When Mo3Nb2PtTa2 in Pmmm is calculated with HSEsol, the bulk modulus is 259 GPa.
When Sc2SrTe4 in P2/m is calculated with HSE06, the density is 4.842 g/cm³, the mean distance to the nearest neighbour is 2.963 Å, the lattice constant a is 7.203 Å, the lattice constant b is 4.273 Å, the lattice constant c is 8.018 Å and the β of the conventional cell is 107.1 °.
We ran r2SCAN on Cr2Tl in I4/mmm and found that its lowest optical phonon at the zone centre (negative if imaginary) is 125.0 cm⁻¹.
We ran r2SCAN on As5GaIn4 in I-4 and found that its theoretical smallest direct gap is 0.215 eV. Experiment gives Ga0.2In0.8As (alloy, F-43m) a band gap of 0.51 eV (film, 300 K, direct, epitaxial single crystal on (100) GaAs, n = 1e17 to 1e18 cm-3, electroreflectance).
We ran TASK on InNaNbTe4Tl in I222 (remark: doubtful) and found that its hole mass (harmonic mean over directions) is 0.525 m_e.
When GeMgV in P4/nmm (at 6 GPa) is calculated with WC, the density of states within about 0.2 eV of the Fermi level is 0.509 states/eV per atom.
We ran PBEsol on Cs2Na2HgSb2 in R-3m (on the lattice of Cs2Na2HgAs2) (remark: without LO-TO splitting) and found that its top optical phonon is 224 cm⁻¹.
When AgAs2AuBa2 in Amm2 is calculated with PBEsol, the volume is 27 Å³ per atom.
We ran PBEsol on 3R-AgAlO2 (+0.8% biaxial strain in the (10-10) plane) (remark: without LO-TO splitting) and found that its top optical phonon is 678 cm⁻¹. In the lab, unstrained AgAlO2 (3-layer polytype, R-3m) shows a highest zone-centre phonon of 711 cm⁻¹ (powder, Raman).
When Pb2ZnSSe2 in Imm2 is calculated with vdW-DF3-opt2, the theoretical band gap is 0.0 eV.
When HfN2OZr in I4mm is calculated with r2SCAN (remark: without LO-TO splitting), the top optical phonon is 778 cm⁻¹.
We ran LDA on Pb4S5Zn in R-3m (remark: doubtful: it includes the strain energy of another functional's geometry) and found that its energy of formation is -0.6 eV per atom.
We ran PBEsol on Ca4Ag3AuAs4 in Imm2 and found that its energy of formation is -0.8 eV per atom.
When TiAu2Cu in P4mm is calculated with MS2, the net moment is 0.2 μB per atom.
When FrCsBaSrF6 in F-43m is calculated with TPSS (remark: doubtful: it includes the strain energy of another functional's geometry), the energy of formation is -3.4 eV per atom.
When Au4BrClCs6 in I4/mmm is calculated with WC (remark: doubtful), the mean electron mass is 0.33 electron masses.